Calculated properties

Ba₂BiPbO₆ in C2/m, #12 by MS2 -> D(E) averaged from about 0.4 eV below to about 0.4 eV above EF 0.092 states/eV per atom, mixing energy relative to BaBiO₃ and BaPbO₃ in the C2/m structure -10.55 meV atom⁻¹
TiCoNiSi₆ in P3m1, #156, neutral point defect Ni(Co), simulation box of 36 atoms by GGA-PBEsol -> D(E) averaged from about 0.4 eV below to about 0.4 eV above EF 0.274 states/eV per atom
hexagonal close-packed elemental sodium by GGA-PBEsol -> D(E) averaged from about 0.4 eV below to about 0.4 eV above EF 0.474 states/eV per atom, polarization-averaged intraband plasma energy 6.047 eV, free-carrier plasma energy in the ab plane 6.044 eV, bare c-axis plasma frequency ωp,c 6.052 eV, orientation-averaged ρλ product 13.91 10⁻¹⁶ Ω m², ρ0λ within the basal plane 13.92 10⁻¹⁶ Ω m² [experiment: Na (Im-3m): plasma energy = 5.7 eV (by fitting optical data); Na (bcc, Im-3m): plasma energy = 5.71 eV (optical)]
NaAlGe in P4/nmm, neutral Ge vacancy, 24-atom cell by GGA-PBEsol -> D(E) averaged from about 0.4 eV below to about 0.4 eV above EF 0.217 states/eV per atom
CuZnSTe in R3m by SCAN -> D(E) averaged from about 0.4 eV below to about 0.4 eV above EF 0.358 states/eV per atom
Na₂LiTlTe₃ in P4/mmm, #123 by GGA-PBEsol (remark: doubtful) -> D(E) averaged from about 0.4 eV below to about 0.4 eV above EF 0.440 states/eV per atom
MgZn₂Si₂GeP₆ in Cm, #8 by r²SCAN (remark: doubtful: the average over energy may be far from the value at the Fermi level itself, and can even change the other way) -> D(E) averaged from about 0.4 eV below to about 0.4 eV above EF 0.172 states/eV per atom
WReO₆ in Cmmm, #65 by GGA-PBEsol -> D(E) averaged from about 0.4 eV below to about 0.4 eV above EF 0.215 states/eV per atom
C14 YOs₂ in P6₃/mmc, #194 by GGA-PBEsol -> D(E) averaged from about 0.4 eV below to about 0.4 eV above EF 0.924 states/eV per atom
FeCoPtPdNi₈ in Pm, #6 by GGA-PBE -> D(E) averaged from about 0.4 eV below to about 0.4 eV above EF 1.265 states/eV per atom, electron spin polarization in an energy window around EF -62.48 %, highest spin magnetic moment among all atomic sites 2.939 μ_B, mixing energy relative to Fe₂PtPdNi₈ and Co₂PtPdNi₈ in the Pm structure 0.385 meV atom⁻¹
WSiC₂ in P3m1, #156, point defect B(C) (next to 3 Si and 1 W), 1 in every 16 substituted by AM05 -> D(E) averaged from about 0.4 eV below to about 0.4 eV above EF 0.342 states/eV per atom
antiperovskite Mn₃AlN by r²SCAN -> D(E) averaged from about 0.4 eV below to about 0.4 eV above EF 0.518 states/eV per atom, electron spin polarization in an energy window around EF -57.76 %, highest spin magnetic moment among all atomic sites 3.203 μ_B
TiSn₃S₄Te₄ in R3m, #160 by GGA-PBEsol -> D(E) averaged from about 0.4 eV below to about 0.4 eV above EF 0.395 states/eV per atom
L10 PdPt by GGA-PBE (remark: doubtful) -> D(E) averaged from about 0.4 eV below to about 0.4 eV above EF 1.543 states/eV per atom
Pb₃Si₂C in I4̄m2, #119, neutral point defect v(Pb) (next to 4 Si), simulation box of 30 atoms by r²SCAN -> D(E) averaged from about 0.4 eV below to about 0.4 eV above EF 0.230 states/eV per atom
tetragonal WSi2 in I4/mmm by GGA-PBE -> D(E) averaged from about 0.4 eV below to about 0.4 eV above EF 0.141 states/eV per atom
tetratantalum hafnium pentacarbide (HfTa₄C₅) in Immm, #71, neutral point defect Cᵢ, simulation box of 30 atoms by GGA-PBE -> D(E) averaged from about 0.4 eV below to about 0.4 eV above EF 0.280 states/eV per atom
CoCuGaAs in Pmn2₁, #31, point defect Sn(Ga), 1 in every 8 substituted by GGA-PBE -> D(E) averaged from about 0.4 eV below to about 0.4 eV above EF 0.450 states/eV per atom
Zr₅C₂N₃ in R3̄m, #166, point defect Hf(Zr) (site 3 of 3), Hf doping level: 20% by GGA-PBE -> D(E) averaged from about 0.4 eV below to about 0.4 eV above EF 0.252 states/eV per atom
ZrRu2 in P63/mmc, neutral Zr vacancy, 36-atom cell by r²SCAN -> D(E) averaged from about 0.4 eV below to about 0.4 eV above EF 0.984 states/eV per atom
TaNbC₂ in P6̄m2, #187 by AM05 -> D(E) averaged from about 0.4 eV below to about 0.4 eV above EF 0.740 states/eV per atom
TaW₃Si₈ in P4/mmm, #123, point defect Mo(W) (site 2 of 2), 1 in every 6 substituted by vdW-DF-cx -> D(E) averaged from about 0.4 eV below to about 0.4 eV above EF 0.228 states/eV per atom
BiPd in P63/mmc by GGA-PBEsol -> D(E) averaged from about 0.4 eV below to about 0.4 eV above EF 0.478 states/eV per atom
LaB₄C₂ in Amm2, #38, neutral point defect v(C), simulation box of 28 atoms by r²SCAN -> D(E) averaged from about 0.4 eV below to about 0.4 eV above EF 0.131 states/eV per atom
W₃ReO₁₂ in P4/mmm, #123 by GGA-PBE (remark: doubtful) -> D(E) averaged from about 0.4 eV below to about 0.4 eV above EF 0.116 states/eV per atom
MoW₃Te₈ in Pm, #6 by r2SCAN+rVV10 -> D(E) averaged from about 0.4 eV below to about 0.4 eV above EF 0.242 states/eV per atom
Na₅Cd₂As₃ in I4/mmm, #139 by GGA-PBEsol -> D(E) averaged from about 0.4 eV below to about 0.4 eV above EF 0.117 states/eV per atom
InB₂P₂As in I4̄m2, #119, neutral point defect Liᵢ, simulation box of 30 atoms by GGA-PBEsol -> D(E) averaged from about 0.4 eV below to about 0.4 eV above EF 0.148 states/eV per atom
α-elemental tin in Fd3̄m, #227 by GGA-PBEsol -> D(E) averaged from about 0.4 eV below to about 0.4 eV above EF 0.090 states/eV per atom
CaMg₄Y in F4̄3m, #216, point defect Mn(Mg), 1 in every 16 substituted by GGA-PBEsol -> D(E) averaged from about 0.4 eV below to about 0.4 eV above EF 0.857 states/eV per atom, electron spin polarization in an energy window around EF -9.47 %, highest spin magnetic moment among all atomic sites 3.807 μ_B
W₄As₄I₃Br in Pm, #6 by LDA -> D(E) averaged from about 0.4 eV below to about 0.4 eV above EF 0.485 states/eV per atom
Sn₂Ge₃Si₃ in P1, #1, point defect Ga(Si) (site 4 of 6), 1 in every 12 substituted by GGA-PBE -> D(E) averaged from about 0.4 eV below to about 0.4 eV above EF 0.117 states/eV per atom